Computed values

CsScSe2 (No. 164)
functional: PET-OMAD-S (machine-learned potential)
Hill-averaged shear modulus GH: 22.82 GPa
VRH Young's modulus: 57.63 GPa
elastic modulus C11: 67.67 GPa
elastic modulus C12: 23.90 GPa
elastic modulus C13: 21.40 GPa
elastic modulus C33: 99.84 GPa

BrClILa (No. 6), under +1.12% shear between [100] and [010]
functional: DSH
calculated energy gap: 4.8 eV

PPtY2 (No. 38), lattice fixed to that of Ca2PtP
functional: LDA
electronic density of states near the Fermi level (within about 0.2 eV): 0.543 states/eV per atom
mean magnitude of the group velocity on the Fermi surface: 3.447 10⁵ m/s

PbTe (No. 194), (11-20) in-plane biaxial strain of +1.2%
functional: MACE-MPA-0 (machine-learned potential)
cell volume per atom: 36 Å³/atom
measured: unstrained PbTe (Fm-3m): volume 33.36 Å³/atom (120 K, diffraction)

GeO6Y2Zn (No. 146)
functional: r2SCAN
cell volume per atom: 11 Å³/atom

OsO4 (I-42m), at 8 GPa
functional: LDA
cell volume per atom: 12 Å³/atom
measured: OsO4 (C2) at ambient pressure: volume 16.43 Å³/atom (diffraction)

AuInPt2 (No. 123)
functional: WC
calculated energy gap: 0.0 eV

RhRuTi2 (No. 225)
functional: PBEsol
dimensionless electron–phonon coupling λel-ph: 0.661
electron mean free path at 300 K: 3.362 nm